1. PtBe12 (I4/mmm): r2SCAN meta-GGA formation energy -0.1 eV/atom
2. ZnSn3(P2O7)2 (P21/c): r2SCAN with spin–orbit coupling r2SCAN gap with the coupling 2.29 eV
3. Hf6FeSe2 (P-62m): r2SCAN meta-GGA sizes of spin moments (with spin-orbit coupling, Fe) 0.86 μB
4. CsCuCmS3 (Cmcm): r2SCAN+rVV10 site moments (Cu) -0.29 μB, site moments (Cm) 6.53 μB
5. Ti7Rh (Immm): r2SCAN meta-GGA resistivity times mean free path along worst axis 26.1 ×10⁻¹⁶ Ω m²
6. C20H19N (P-1): r2SCAN+rVV10 electron effective mass 4.60 m_e
7. Ag2C2O5 (P1): r2SCAN shifted to the HSE06 gap onset of direct absorption at 1 per μm 4.30 eV, calculated onset above band gap 0.70 eV, onset of direct absorption at 10 per μm 5.84 eV, direct absorption at 589 nm 0.00 per μm, efficiency of an ideal solar cell 0.5 μm thick by direct absorption 0.2 %
8. MnFeO(BO3) (Pnma): r2SCAN+U gap slope with pressure -18.7 meV/GPa, calculated gap slope with log volume 2.80 eV, calculated least direct gap slope with log volume 2.81 eV, log moment slope with log volume 0.13, hydrostatic bulk modulus 150 GPa
9. MnO(SO4) (P-1): r2SCAN+U magnetic moment 0.0 μB/atom
10. Pr3CCl5 (C2/c): r2SCAN+rVV10 mean Bader basin volume (Pr) 20.6 Å³, mean Bader basin volume (C) 21.9 Å³, mean Bader basin volume (Cl) 30.3 Å³
11. CaMg2Pt2 (I4/mmm): r2SCAN meta-GGA colour CIELAB (L*) 77, colour CIELAB (a*) -2, colour CIELAB (b*) -2, colour CIELAB (C*) 3
12. Mn2O(PO4) (Pnma): r2SCAN+U elastic constant (C11) 116 GPa, elastic constant (C12) 80.3 GPa, elastic constant (C13) 82.8 GPa, elastic constant (C22) 228 GPa, elastic constant (C23) 116 GPa, elastic constant (C33) 144 GPa
13. C19H15NO4 (P-1): r2SCAN+rVV10 mean Bader charge (C) 0.26 e, mean Bader charge (H) 0.08 e, mean Bader charge (O) -1.20 e, mean Bader charge (N) -1.27 e
14. Pt7Sn3 (C2/m): r2SCAN meta-GGA plasma frequency 2.46 eV, rms Fermi velocity 3.98 ×10⁵ m/s, resistivity times mean free path 34.7 ×10⁻¹⁶ Ω m², lowest plasma frequency 2.10 eV, highest plasma frequency 2.65 eV, resistivity times mean free path along best axis 30.1 ×10⁻¹⁶ Ω m²
15. Hf6Zn6N (Fd-3m): r2SCAN meta-GGA site moments (Hf) 0.07 μB
16. V2Te2O9 (Fdd2): HSE06 hybrid DFT calculated least direct gap 3.59 eV, calculated band gap with spin-orbit coupling 3.59 eV, calculated least direct gap with spin-orbit coupling 3.59 eV [lab value: optical gap = 2.0 eV (roughly, from the cutoff near 620 nm, at an unstated temperature, by optical transmission, on a single crystal)]